Within DD-RSH-CAM, ScIn₂N₃ (space group P3m1) is found to have a calculated VBM–CBM gap of 1.56 eV.
Within DFT (r2SCAN), antiperovskite Sc₃InN (uniaxial strain ∥ [111]: -3%) is found to have a calculated VBM–CBM gap of 0.00 eV.
Within HISS, GeO2 (space group Pa-3) is found to have a calculated VBM–CBM gap of 4.70 eV. Experiment gives GeO2 (rutile, P42/mnm) a band gap of 4.6 eV (single crystal, spectroscopic ellipsometry).
PtAg₄Sn (space group C2/m) was studied in DFT (r2SCAN), where its calculated VBM–CBM gap equals 0.00 eV.
SrMg2La (space group P4/mmm) was studied in DFT (PBEsol), where its calculated VBM–CBM gap equals 0.00 eV.
KTlO2 (space group P63/mmc) was studied in DFT (r2SCAN), where its calculated VBM–CBM gap equals 1.33 eV.
Ba₂Zn₃Ga (space group Pmm2) was studied in DFT (PBEsol), where its calculated VBM–CBM gap equals 0.00 eV.
NaGeSb (space group P3m1) was studied in HSE12, where its calculated VBM–CBM gap equals 0.48 eV.